Computed values

Task: estimate the GGA-PBEsol result for Cs3KH4O4 (space group #1) (remark: doubtful: it relaxed to a cell whose proportions differ from the given one's by over 8%).
Answer: bulk modulus K 24 GPa

Q: What does GGA-PBEsol give for CdAlPS (space group #160)?
A: The hole eff. mass (directional harmonic avg.) is 0.333 m0, the Hill shear modulus is 30.85 GPa, the isotropic Young's modulus in the Voigt–Reuss–Hill (VRH) scheme is 81.25 GPa, the single-crystal elastic constant C11 is 118.9 GPa and the single-crystal elastic constant C12 is 49.48 GPa.

Q: What does HSE06 hybrid DFT give for Cu4AlGaS6 (space group Cm)?
A: The calculated bandgap energy is 0.0 eV.

Q: What does TASK give for MgZn4SeTe4 (space group R3m)?
A: The electron effective mass is 0.22 m0.

Q: What does r2SCAN meta-GGA give for TiWSi4 (space group #22)?
A: The mean atomic volume is 14 A^3/atom.

Q: What does rVV10 give for SiF4 (space group #217) (at 4 GPa)?
A: The mean atomic volume is 13 A^3/atom.
Experiment gives SiF4 (I-43m) at ambient pressure a volume of 15.83 Å³/atom (diffraction).

Q: What does BEEF-vdW give for InFBrI (space group #160) (remark: without LO-TO splitting)?
A: The highest phonon wavenumber at q = 0 (without LO–TO splitting) is 239 cm^-1.

Q: What does OFR2 give for Be5Zn (space group #216)?
A: The N(E) within ~0.2 eV of EF is 0.114 states/eV per atom.

Q: What does r2SCAN meta-GGA give for Ta3W2Nb (space group #35)?
A: The λep is 0.712 and the mean free path le of conduction electrons at 300 K is 4.956 nm.

Task: estimate the HSE06 hybrid DFT result for Zn5S3SeTe (space group #160) (+3% biaxial strain in the (10-10) plane).
Answer: mean atomic volume 23 A^3/atom

Q: What does GGA-PBEsol give for NiZn8 (space group #139)?
A: The mean atomic volume is 13 A^3/atom.

Q: What does HSE12+SOC give for TiNbNi (space group #69)?
A: The N(E) within ~0.2 eV of EF is 0.550 states/eV per atom.

Task: estimate the HSE12 result for In2Al2PAs3 (space group P-4m2).
Answer: wavenumber of the lowest-lying optical phonon at the Brillouin zone centre (negative if imaginary) 62.37 cm^-1

Q: What does vdW-DF2 give for GaIn4As3P2 (space group #160)?
A: The wavenumber of the lowest-lying optical phonon at the Brillouin zone centre (negative if imaginary) is 30.40 cm^-1.

Q: What does LAK give for NiSi (space group #129)?
A: The mean atomic volume is 12 A^3/atom.
Experiment gives NiSi (Pnma) a volume of 12.15 Å³/atom (diffraction).

Q: What does r2SCAN meta-GGA give for SeO3 (space group #167)?
A: The average lattice thermal conductivity at 300 K is 39.06 W/(m K), the κph(300 K) perpendicular to the c axis is 32.35 W/(m K), the lattice thermal conductivity κL along c at 300 K is 52.47 W/(m K) and the directionally averaged lattice thermal conductivity at 300 K without isotope scattering is 40.11 W/(m K).

Task: estimate the GGA-PBEsol result for Y6SnGeC2 (space group #225) (remark: without LO-TO splitting).
Answer: highest phonon wavenumber at q = 0 (without LO–TO splitting) 500 cm^-1

Q: What does r2SCAN meta-GGA give for Sc2AlGaN4 (space group #12) (+2.4% biaxial strain in the (001) plane)?
A: The total (electronic + ionic) dielectric constant is 52.

Q: What does MACE-MPA-0 (machine-learned potential) give for NiV2O6 (space group #12)?
A: The bulk modulus K is 56 GPa.

Task: estimate the DFT-LDA result for AgRhS2 (space group P-3m1) (remark: doubtful: it includes the strain energy of another functional's geometry).
Answer: ΔHf -0.4 eV/atom

Q: What does r2SCAN meta-GGA give for Hf2V2CN2 (space group #44)?
A: The calculated bandgap energy is 0.0 eV.

Task: estimate the GGA-PBEsol result for CdO (space group #225) (-2.25% biaxial strain in the (110) plane).
Answer: wavenumber of the lowest-lying optical phonon at the Brillouin zone centre (negative if imaginary) 236.1 cm^-1

Q: What does HSEsol give for MgBePH (space group #156) (remark: without LO-TO splitting)?
A: The highest phonon wavenumber at q = 0 (without LO–TO splitting) is 1540 cm^-1.

Q: What does HSE06 hybrid DFT give for MgHgSn2P4 (space group #82) (+0.8% uniaxial strain along [001])?
A: The calculated bandgap energy is 1.3 eV.

Task: estimate the r2SCAN meta-GGA result for Li4Se3S (space group #156) (+5.4% shear strain between [0001] and [11-20]).
Answer: wavenumber of the lowest-lying optical phonon at the Brillouin zone centre (negative if imaginary) 13.49 cm^-1

Task: estimate the rMGGAC result for rocksalt MgSe (space group #225).
Answer: calculated lowest direct band-gap energy E_dir 4.407 eV
In the lab, MgSe (zinc blende, F-43m) shows a band gap of 4.05 eV (300 K).

Task: estimate the GGA-PBEsol result for Hg4S2SeTe (space group #121).
Answer: Hill shear modulus 13.47 GPa, isotropic Young's modulus in the Voigt–Reuss–Hill (VRH) scheme 37.22 GPa, single-crystal elastic constant C11 62.85 GPa, single-crystal elastic constant C12 47.27 GPa, single-crystal elastic constant C13 46.96 GPa and single-crystal elastic constant C33 63.24 GPa

Task: estimate the GGA-PBEsol result for BeAl2SiN4 (space group I-42m).
Answer: single-crystal elastic constant C33 336.6 GPa, single-crystal elastic constant C44 193.8 GPa, Poisson's ratio (Voigt–Reuss–Hill average) 0.233, longitudinal sound velocity vl (polycrystalline) 11.00 km/s, transverse elastic wave velocity in the polycrystal 6.491 km/s and θD from the mean sound velocity 1014 K

Task: estimate the r2SCAN meta-GGA result for Sr2IrRuFe2Sn4 (space group #21) (on the lattice of Sr2IrRuFe2Ge4).
Answer: net magnetic moment μ 0.5 μB per atom

Q: What does PET-OMat-S (machine-learned potential) give for Ru2Ni (space group P-3m1)?
A: The single-crystal elastic constant C44 is 108.7 GPa, the Poisson's ratio (Voigt–Reuss–Hill average) is 0.280, the longitudinal sound velocity vl (polycrystalline) is 6.123 km/s, the transverse elastic wave velocity in the polycrystal is 3.384 km/s and the θD from the mean sound velocity is 477.4 K.

Task: estimate the HSE06 hybrid DFT result for BaCu2Si (space group P63/mmc).
Answer: ΔHf -0.3 eV/atom

Q: What does GGA-PBEsol give for Ga2Al3N3P2 (space group #160) (at 7.5 GPa) (remark: without LO-TO splitting)?
A: The highest phonon wavenumber at q = 0 (without LO–TO splitting) is 727 cm^-1.